[DFT-HSE06] PSc2Te2, ultrathin sheet: DOS near EF (about ±0.4 eV) = 0.361 states/eV per atom
[DFT-HSE06] A15 PtTi3, Ag-on-Pt substitution (AgPt), on 1 of 8 sublattice sites: DOS near EF (about ±0.4 eV) = 0.832 states/eV per atom
[r²SCAN+D3(BJ)] Mo3S5Se3V in Pm, neutral antisite vanadium on the Se sublattice (site 2 of 3), supercell of 24 atoms (remark: doubtful): DOS near EF (about ±0.4 eV) = 0.172 states/eV per atom, spin polarization P close to the Fermi level = -5.85 %, total magnetization of the cell = 0.948 μ_B, largest atomic spin magnetic moment = 1.782 μ_B
[DFT-r2SCAN] Mo5TaW2 in I4/mmm, vanadium-on-W substitution, on 1 of 8 sublattice sites: DOS near EF (about ±0.4 eV) = 0.456 states/eV per atom
[HSE12] InPd5 in R32, Ag-on-Pd substitution (AgPd) (next to 2 In and 10 Pd), on 1 of 20 sublattice sites (remark: doubtful): DOS near EF (about ±0.4 eV) = 0.318 states/eV per atom
[DFT-PBEsol] Rh7Sn in Fm-3m, Pb-on-Sn substitution (PbSn), on 1 of 4 sublattice sites: DOS near EF (about ±0.4 eV) = 1.105 states/eV per atom
[MGGAC] C3Nb2TaTi in R3m: DOS near EF (about ±0.4 eV) = 0.396 states/eV per atom
[DFT-r2SCAN] LuSc5Ru4Al2 in I4/mmm: DOS near EF (about ±0.4 eV) = 0.461 states/eV per atom, energy of mixing ΔE_mix (reference states: Sc3Ru2Al and Lu3Ru2Al, both in space group P4/mmm) = -1.747 meV/atom
[MVS] AlMoTiW in F-43m, neutral antisite Ti on the Al sublattice (TiAl), supercell of 32 atoms: DOS near EF (about ±0.4 eV) = 0.714 states/eV per atom
[BEEF-vdW] Ge8Si5Sn3 in R3m, Sb-on-Ge substitution (SbGe) (site 5 of 8), on 1 of 24 sublattice sites: DOS near EF (about ±0.4 eV) = 0.149 states/eV per atom
[DFT-r2SCAN] GeNiTi in P-62m, Zn-on-Ni substitution (ZnNi), Zn doping level: 16.7% (remark: doubtful: the average over energy may be far from the value at the Fermi level itself, and can even change the other way): DOS near EF (about ±0.4 eV) = 0.629 states/eV per atom
[DFT-HSE06] Al4Fe3 in C2/m: DOS near EF (about ±0.4 eV) = 0.214 states/eV per atom, spin polarization P close to the Fermi level = -17.52 %, largest atomic spin magnetic moment = 2.713 μ_B
[DFT-PBEsol] HfNi4Ti in F-43m, neutral Ni vacancy (VNi), supercell of 24 atoms: DOS near EF (about ±0.4 eV) = 1.106 states/eV per atom
[DFT (LDA)] orthorhombic yttrium nickelate: DOS near EF (about ±0.4 eV) = 0.392 states/eV per atom, spin polarization P close to the Fermi level = -6.66 %, largest atomic spin magnetic moment = 0.405 μ_B; vs observed: YNiO3 (monoclinic distorted perovskite, insulating state, P21/c): ordered moment = 0.7 μB (powder, for Ni)
[DFT-r2SCAN] lead dioxide in Pnma, Nb-on-Pb substitution (NbPb), Nb doping level: 25%: DOS near EF (about ±0.4 eV) = 0.142 states/eV per atom
[DFT-r2SCAN] Mo2NiAl5 in P4/mmm, Re substituting for Mo (next to 12 Al), 1 in 8: DOS near EF (about ±0.4 eV) = 0.585 states/eV per atom